DFT results

fcc Cu, +1% uniaxial strain along [111] by PBE+rVV10L => atomic volume 12 A^3/atom [experimental value: unstrained Cu (Fm-3m): volume 11.79 Å³/atom (293 K, diffraction)]
O2Ti [#180], +1% biaxial strain in the (10-10) plane by PET-OMat-S (machine-learned potential) => atomic volume 20 A^3/atom [experimental value: unstrained O2Ti (P42/mnm): volume 10.39 Å³/atom (diffraction)]
AlAs4In3 [#160] by PBEsol => atomic volume 27 A^3/atom
B1 PbS, started as Pmmn by r2SCAN+rVV10 => atomic volume 26 A^3/atom [experimental value: volume 25.98 Å³/atom (200 K, diffraction)]
O2Sn [#154] by SevenNet-l3i5 (machine-learned potential) => atomic volume 18 A^3/atom [experimental value: O2Sn (P42/mnm): volume 11.97 Å³/atom (diffraction)]
Al2LuO6Y [#155], at 3 GPa by r²SCAN => atomic volume 10 A^3/atom
w-InN by PBEsol => atomic volume 16 A^3/atom [experimental value: volume 15.39 Å³/atom (diffraction)]
Mg2O8Sn3 [#12] by rigid-ion Morse (force field) => atomic volume 12 A^3/atom
AgOTeY [#156] by MACE-MPA-0 (machine-learned potential) (remark: doubtful: it relaxed to a cell whose proportions differ from the given one's by over 8%) => atomic volume 23 A^3/atom
NiAs-type AlAs [P63/mmc] by CHGNet 0.3.0 (machine-learned potential) => atomic volume 19 A^3/atom [experimental value: AlAs (F-43m): volume 22.67 Å³/atom (diffraction)]
WMo3N2 [P-4m2], P-4m2 order with 33% unlike pairs by LDA => atomic volume 12 A^3/atom
Ba2Bi2Zn [#72] by PBE+D3 => atomic volume 38 A^3/atom [experimental value: volume 36.96 Å³/atom (200 K, diffraction)]
Si4TaTi2V [#25], at 4 GPa by PET-MAD-S 1.6 (machine-learned potential) => atomic volume 14 A^3/atom
C4Hf6N3Nb [#160], -2% biaxial strain in the (11-20) plane by r²SCAN => atomic volume 12 A^3/atom
CLi6Te [#187] by PBE => atomic volume 16 A^3/atom
wurtzite BeSe [#186], -3% biaxial strain in the (0001) plane by GFN1-xTB (tight binding) => atomic volume 16 A^3/atom